First-principles data

compound; symmetry; system; lab value; functional; remark; result
orthorhombic AgCuSn₂; Pmma, orthorhombic; -; -; LAK; doubtful: it includes the strain energy of another functional's geometry; formation energy 0.26 eV/atom
tetragonal NiCuAl₂; P4/mmm, tetragonal; +2% (001) biaxial strain, out-of-plane dimension fixed; -; DFT-PBE; -; lowest zone-center optical phonon frequency (negative if imaginary) 132.2 1/cm
rhombohedral Bi₂Te₂S; R3̄m, rhombohedral; +3.6% equibiaxial strain in (0001); -; PBE+D3(BJ); -; "strain energy Es 16.83 meV per atom; mean biaxial stress (tension positive) 2.378 GPa"
orthorhombic TaTi₃Si₄; Pmmm, orthorhombic; +1% (100) biaxial strain, out-of-plane dimension fixed; -; PET-OMat-S (machine-learned potential); -; "strain energy Es 2.781 meV per atom; mean biaxial stress (tension positive) 2.886 GPa"
alpha-As2Te3; C2/m; -; highest zone-centre phonon 200 cm⁻¹ (alpha, monoclinic, powder, 300 K, Raman spectroscopy); r2SCAN+D3(BJ); without LO-TO splitting; maximum zone-center phonon frequency (no LO-TO splitting) 204 1/cm
trigonal V₆BC₃; P3̄m1, trigonal; -; -; DFT-PBE; -; volume per atom 10.4 Å3/atom
rhombohedral Cd₂Zn₃SeTe₄; R3m, rhombohedral; -; -; DFT-PBEsol; -; volume per atom 29.2 Å3/atom
rutile GeO2; P42/mnm; -; formation enthalpy -580.1 kJ/mol (298.15 K); DFT-PBE; -; formation energy -1.50 eV/atom
trigonal Ga₃PAsSb; P3m1, trigonal; -; -; PET-OMat-S (machine-learned potential); -; bulk modulus K 57 GPa
In4Ga2P3As3; Cm; -; -; SCAN; -; average electron effective mass 0.05 m_0
monoclinic TaVSi₄; P2, monoclinic; +1% equibiaxial strain in (001); -; DFT (LDA); -; "a 4.656 Å; b-axis lattice constant 12.93 Å; c 4.625 Å; mass per unit volume 7.112 g cm⁻³; mean NN distance 2.505 Å; shortest Si–neighbor distance in the first coordination shell 2.458 Å"
cubic HfTa₃C₄; Pm3̄m, cubic; +3% equibiaxial strain in (111); -; SevenNet-0 (machine-learned potential); -; "strain energy Es 26.05 meV per atom; mean biaxial stress (tension positive) 12.03 GPa"